{"formula": "monoclinic P2S6VZn", "sg": "C2", "xc": "r²SCAN+rVV10", "maximum local moment m_max [μB]": 2.34, "saturation magnetization [T]": 0.00, "ferromagnetic stabilization energy relative to the lowest competing magnetic order [meV per magnetic atom]": -8}
{"formula": "Hf3MoZn2", "sg": "Cmmm", "case": "(132) surface", "xc": "r²SCAN", "work function φ [eV]": 4.27}
{"formula": "hexagonal Fe3Nb4", "sg": "P6/mmm", "xc": "r²SCAN", "shear modulus [GPa]": 82, "Young's modulus [GPa]": 210}
{"formula": "cubic perovskite cesium calcium chloride", "xc": "r²SCAN+rVV10", "stabilisation energy of the self-trapped hole relative to the delocalised hole [eV]": 0.97, "self-trapped hole level depth [eV]": 2.83}
{"formula": "(011)-oriented orthorhombic MgNY3 surface", "sg": "Imma", "xc": "r²SCAN", "surface formation energy [J/m2]": 1.39}
{"formula": "monoclinic H11N2O8PS", "sg": "Pc", "xc": "r²SCAN+rVV10", "incompressibility [GPa]": 26}
{"formula": "rhombohedral magnesium zirconate (MgZrO3)", "sg": "R-3", "xc": "HSE06", "mean atomic volume [Å^3/atom]": 11.6}
{"formula": "ZnTa2N4", "sg": "Fd-3m", "case": "(100) surface", "xc": "r²SCAN", "ionization potential (IP) [eV]": 5.00}
{"formula": "hexagonal lithium calcium phosphate (LiCaPO4)", "sg": "P6_1", "xc": "r²SCAN", "incompressibility [GPa]": 78}
{"formula": "monoclinic BiCa2F", "sg": "P2_1/c", "xc": "r²SCAN+rVV10", "total magnetic moment per atom [Bohr magnetons per atom]": 0.00}
{"formula": "cubic Pt3V", "sg": "Pm-3m", "xc": "r²SCAN", "mean atomic volume [Å^3/atom]": 14.8, "experiment": "volume = 14.49 Å³/atom (diffraction)"}
{"formula": "(110)-oriented tetragonal Si2Th2Y surface", "sg": "P4/mbm", "xc": "r²SCAN", "surface formation energy [J/m2]": 1.45}
{"formula": "rhombohedral In3S6Sc", "sg": "R3", "xc": "r²SCAN", "shear modulus [GPa]": 30, "Young's modulus [GPa]": 80}
{"formula": "antiperovskite rubidium auride oxide", "xc": "HSE06", "calculated direct band gap [eV]": 1.12}
{"formula": "CrTcOF5·4H2O", "sg": "P21", "xc": "r²SCAN+U+rVV10", "mean atomic volume [Å^3/atom]": 8.6}
{"formula": "RbSc5Te8", "sg": "C2/m", "xc": "r²SCAN", "total magnetic moment per atom [Bohr magnetons per atom]": 0.00}
{"formula": "tetragonal ordered Cd0.5Zn0.5Te", "sg": "I-42d", "xc": "the RPA on formation and cohesion (on r²SCAN's orbitals)", "cohesive energy in the random-phase approximation [eV per atom]": 2.21, "compound formation energy from RPA total energies [eV per atom]": -0.57}
{"formula": "KIrO3", "sg": "Pm-3m", "xc": "r²SCAN", "incompressibility [GPa]": 180}
{"formula": "27R-SiC", "sg": "R3m", "xc": "r²SCAN+rVV10", "shear modulus [GPa]": 202, "Young's modulus [GPa]": 469, "experiment": "SiC (phase not stated): shear modulus = 192 GPa (ceramic, armour-grade tile, density 3.154 g/cm3, ultrasonic), Young's modulus = 400 GPa (fibre)"}
{"formula": "cubic F6InLiTl2", "sg": "Fm-3m", "xc": "AFQMC on cohesion (against r²SCAN)", "AFQMC correction to E_coh [eV per atom]": 0.04}
{"formula": "half-Heusler LiMgSb", "sg": "F-43m", "xc": "r²SCAN", "structural energy difference, ZrBeSi prototype minus this structure [meV atom⁻¹]": 167}
{"formula": "W3MoS8", "sg": "P-6m2", "xc": "HSE06", "calculated energy gap [eV]": 1.31, "experiment": "Mo0.25W0.75S2 (alloy, P63/mmc): band gap = 2.27 eV (1 layer, 300 K, scanning tunnelling spectroscopy)"}
{"formula": "zinc-blende beryllium selenide", "sg": "F-43m", "xc": "r²SCAN", "volumetric mass density [g/cm^3]": 4.25, "energy relative to the most stable decomposition products [meV atom⁻¹]": -939, "cohesive energy of the solid [eV per atom]": 4.10, "experiment": "density = 4.315 g/cm³ (sphalerite), cohesive energy = 725 kJ/mol (heats of formation)"}
{"formula": "tetragonal Ga2GeS", "sg": "I-42d", "xc": "AFQMC on cohesion (against r²SCAN)", "AFQMC correction to E_coh [eV per atom]": 0.10}